Calculated properties

GGA-PBE predicts that CdHg4Te5 (I-4m2, No. 119) has a lattice parameter along the a axis of 4.718 Å, a lattice constant c of 33.04 Å, a volumetric mass density of 7.011 g cm⁻³, a mean nearest-neighbour distance of 2.878 Å and a smallest interatomic separation of 2.871 Å.
GGA-PBEsol predicts that Sc substituting for Hf in HfO2 (P42/nmc) (12.5% Sc) has a lattice parameter along the a axis of 3.568 Å, a lattice constant c of 5.089 Å, an average distance from the impurity site to the 4 nearest atoms of 2.097 Å and a relative change in volume per atom of 0.095 %.
GGA-PBE predicts that O substituting for N in Ti2CN (R-3m) (14.3% O) has a lattice parameter along the a axis of 3.033 Å, a lattice constant c of 14.93 Å, an average distance from the impurity site to the 6 nearest atoms of 2.212 Å and a relative change in volume per atom of 0.316 %.
rev-vdW-DF2 gives HfS2Se2W (P3m1, No. 156) a lattice parameter along the a axis of 3.403 Å and a lattice constant c of 12.62 Å.
GGA-PBEsol predicts that Ge substituting for In (next to 4 As) in In2AlAs2Sb (Imm2) (1 in 10) has a lattice parameter along the a axis of 4.275 Å, a lattice parameter b of 4.325 Å and an average distance from the impurity site to the 4 nearest atoms of 2.516 Å.
GGA-PBE gives As substituting for P in zinc-blende InP (F-43m) (1 in 16) a lattice parameter along the a axis of 5.960 Å, an average distance from the impurity site to the 4 nearest atoms of 2.645 Å and a relative change in volume per atom of 0.688 %.
GGA-PBEsol predicts that N substituting for C (site 3 of 6) in TiSiC2 (P3m1) (4.17% N) has a lattice parameter along the a axis of 3.168 Å, a lattice constant c of 15.91 Å, an average distance from the impurity site to the 4 nearest atoms of 1.955 Å and a relative change in volume per atom of -0.449 %.
GGA-PBEsol gives palladium replacing platinum (Pd_Pt) (next to 3 Co, 3 Ir and 6 Pt) in Co2IrPt3 (P-3m1, No. 164) (8.33% Pd) a lattice parameter along the a axis of 2.691 Å, a lattice constant c of 12.95 Å, an average distance from the impurity site to the 12 nearest atoms of 2.691 Å and a relative change in volume per atom of -0.213 %.
DFT-LDA gives tin replacing silicon (Sn_Si) (site 3 of 6) in CGe5Si6 (Cm, No. 8) (1 in 18) a lattice parameter along the a axis of 10.56 Å, a lattice parameter b of 3.770 Å, a lattice constant c of 12.32 Å, an average distance from the impurity site to the 4 nearest atoms of 2.521 Å and a relative change in volume per atom of 1.918 %.
GGA-PBE gives GeN8Si3Sn2 (Pm, No. 6) a lattice parameter along the a axis of 8.074 Å, a lattice parameter b of 3.117 Å and a lattice constant c of 8.078 Å.
GGA-PBEsol predicts that platinum replacing gold (Pt_Au) in AuMg5 (R32, No. 155) (1 in 4) has a lattice parameter along the a axis of 5.291 Å, a lattice constant c of 14.49 Å, an average distance from the impurity site to the 12 nearest atoms of 2.971 Å and a relative change in volume per atom of -1.332 %.
GGA-PBE predicts that antimony replacing germanium (Sb_Ge) in GeN4SnZn2 (Pc, No. 7) (1 in 4) has a lattice parameter along the a axis of 5.453 Å, a lattice parameter b of 5.772 Å, a lattice constant c of 8.627 Å, an average distance from the impurity site to the 4 nearest atoms of 2.037 Å and a relative change in volume per atom of 2.925 %.
DFT-LDA predicts that schiavinatoite (BNbO4) has a lattice parameter along the a axis of 6.166 Å, a lattice constant c of 5.435 Å, a volumetric mass density of 5.390 g cm⁻³, a mean nearest-neighbour distance of 1.550 Å and a smallest interatomic separation of 1.456 Å. In the lab, it shows a = 6.214, c = 5.476 Å (diffraction) and a density of 5.27 g/cm³ (zircon type, X-ray density).
rev-vdW-DF2 predicts that Sn2Ge2S3Te (Pm) has a lattice parameter along the a axis of 4.649 Å, a lattice parameter b of 3.937 Å, a lattice constant c of 10.88 Å, a volumetric mass density of 5.058 g cm⁻³, a mean nearest-neighbour distance of 2.577 Å and a cell angle beta (conventional cell) of 90.95 °.
r²SCAN gives Pt3Si4Ti (Pm, No. 6) a lattice parameter along the a axis of 5.545 Å, a lattice parameter b of 3.567 Å and a lattice constant c of 6.193 Å.
GGA-PBEsol predicts that cadmium replacing gallium (Cd_Ga) in A15 GaNb3 (1 in 8) has a lattice parameter along the a axis of 5.134 Å, an average distance from the impurity site to the 12 nearest atoms of 2.932 Å and a relative change in volume per atom of 0.898 %.
GGA-PBEsol predicts that GeSb2Se4 (R-3m, No. 166) has a lattice parameter along the a axis of 3.868 Å, a lattice constant c of 38.02 Å, a volumetric mass density of 6.393 g cm⁻³, a mean nearest-neighbour distance of 2.754 Å and a smallest interatomic separation of 2.686 Å.
r²SCAN predicts that Ti substituting for Zr in HfZrO4 (Pc) (1 in 4) has a lattice parameter along the a axis of 5.086 Å, a lattice parameter b of 5.149 Å, a lattice constant c of 5.278 Å, an average distance from the impurity site to the 7 nearest atoms of 2.094 Å and a relative change in volume per atom of -1.977 %.
GGA-PBEsol gives N substituting for O (site 3 of 3) in SiO2 (Ima2) (4.17% N) a lattice parameter along the a axis of 9.888 Å, a lattice parameter b of 8.632 Å, a lattice constant c of 5.143 Å, an average distance from the impurity site to the 2 nearest atoms of 1.697 Å and a relative change in volume per atom of 0.434 %.
DFT-LDA gives rock-salt silver monoiodide a lattice parameter along the a axis of 5.906 Å.
GGA-PBE predicts that NbW2 (I4/mmm, No. 139) (under -1.6% of biaxial strain in the (001) plane) has a lattice parameter along the a axis of 3.164 Å and a lattice constant c of 9.805 Å.
GGA-PBEsol gives ZnBi2SnO6 (R3) a lattice parameter along the a axis of 5.712 Å and a lattice constant c of 14.20 Å.
GGA-PBEsol predicts that germanium replacing indium (Ge_In) in AlGa2InO6 (R3, No. 146) (1 in 4) has a lattice parameter along the a axis of 5.067 Å, a lattice constant c of 13.62 Å, an average distance from the impurity site to the 6 nearest atoms of 2.083 Å and a relative change in volume per atom of -0.546 %.
GGA-PBE gives Ba2O6TiZr (P4/mmm, No. 123) a lattice parameter along the a axis of 5.830 Å, a lattice constant c of 4.160 Å, a volumetric mass density of 5.986 g cm⁻³, a mean nearest-neighbour distance of 2.206 Å and a mean interatomic distance between barium and its 12 nearest neighbouring atoms of 2.924 Å.